First-principles data

Calculations on Nb6Mn4AgPd in I4/mmm with HSE06 hybrid DFT yield a volume of 15.2 Å³/atom.
Calculations on AlB3N4 in P-43m (uniaxial strain ε = -1% along [110]) with PET-OMAD-S+D3(BJ) (machine-learned potential) yield a volume of 6.8 Å³/atom.
Calculations on ordered Hf0.5Zr0.5SSe in Cm with HSE06+D3 yield a volume of 24.4 Å³/atom.
Calculations on B2PSb in R3m with PBEsol+D3 yield a volume of 14.7 Å³/atom.
Calculations on BaNiZnBr6 in P312 with DFT-LDA yield a volume of 28.2 Å³/atom.
Calculations on SnGeSc2S5 in R3m with optB88-vdW yield a volume of 23.0 Å³/atom.
With r²SCAN+SOC, we obtain for Cu2In in Cmcm a volume of 15.0 Å³/atom.
Calculations on ordered In0.25Ga0.25Al0.5P in I-4 with B1WC yield a volume of 21.2 Å³/atom.
With r²SCAN+rVV10, we obtain for LiScPb2O6 in R3 (uniaxial strain ε = +0.8% along [11-20]) a volume of 12.4 Å³/atom.
Calculations on NaLiAg2HfS4 in P-42m with AM05 yield a volume of 24.5 Å³/atom.
With r²SCAN+SOC, we obtain for BaZnAl3 in I4mm a volume of 22.7 Å³/atom.
With DFT-LDA, we obtain for A15 Nb3Ge in Pm-3n (+1.5% uniaxial strain along [110]) a volume of 16.3 Å³/atom. When unstrained Nb3Ge (Pm-3n) is measured, the volume is 17.25 Å³/atom (diffraction).